Sr2Cd6In [P-3m1], (11-21) surface by r2SCAN => WF 3.3 eV
CaNd3O4Se2Br [Amm2] by DD-r2SCANH (remark: 4f levels left out) => Eg^dir − Eg (DD-r2SCANH) 0.00 eV
In2Se3 [Cc] by strained cells' levels (r2SCAN, without spin-orbit coupling) => hole deformation potential 2.1 eV
K2ZnS2 [Ibam] by HSE06 => computed smallest direct gap 3.74 eV, crystal density 2.60 g/cm3, energy relative to competing phases -47 meV/atom [expt.: band gap = 3.9 eV (powder, diffuse reflectance)]
HgCdTe2 [R3m] by HSE06+D3 => volume 33 Å³ per atom
NiWO4 [P21/c] by r2SCAN => B0 190 GPa [expt.: NiWO4 (monoclinic wolframite, P2/c): bulk modulus = 137 GPa (powder, high-pressure synchrotron XRD)]
BaPdPtSb2 [I4/mmm] by Meep, on r2SCAN => extinction ratio of the wire grid at 365 nm 20.2 dB, transmittance of the wire-grid polariser at a wavelength of 365 nm 65 %
YAlN2 [Pna21] by HSE06 => computed smallest direct gap 3.59 eV, bandgap calculated with spin–orbit coupling (SOC) 3.50 eV
Cs2Mg3Te4 [Ibam] by HSE06 => computed E_gap 3.4 eV
Cs3VF8 [P63mc] by r2SCANh => net magnetization 0.0 μB/atom
zinc-blende BePo [F-43m] by DD-RSH-CAM with spin-orbit coupling => computed E_gap 1.6 eV
Ag2CdGeTe4 [I-4], (102) slab by r2SCAN => surface formation energy 0.3 J m⁻²
Hg2SiF5 [Cm], (021) slab by r2SCAN+rVV10 => surface formation energy 0.2 J m⁻²
Be2Ge2As3P [C2] by TASK => computed E_gap 1.2 eV
Ho3GaTe2 [Immm] by r2SCAN+rVV10 => enthalpy of formation -1.3 eV atom⁻¹
ScSnO2 [R-3m] by r2SCAN => elastic shear modulus 58 GPa, tensile modulus 150 GPa